DFT results

- SnGe₄STe₄ (#8): PBE volume 27.6 A^3/atom
- ilmenite-type ZnTiO₃: rigid-ion Morse (force field) volume 10.4 A^3/atom
- HfTaSi₄ (#51): PET-OMat-S (machine-learned potential) volume 15.7 A^3/atom
- Li4Zn2SiGeO8 (Pm): SevenNet-0 (machine-learned potential) volume 10.9 A^3/atom
- Pd₃Fe (#59): MEAM (force field) volume 14.3 A^3/atom
- Al3InSb3N (R3m): MACE-MPA-0 (machine-learned potential) volume 24.8 A^3/atom
- Cd2MgZn7Te10 (Pm): SevenNet-l3i5 (machine-learned potential) volume 31.4 A^3/atom
- ferroelectric LiNbO3 (R3c): PBE volume 10.9 A^3/atom [lab value: volume = 10.62 Å³/atom (300 K, diffraction)]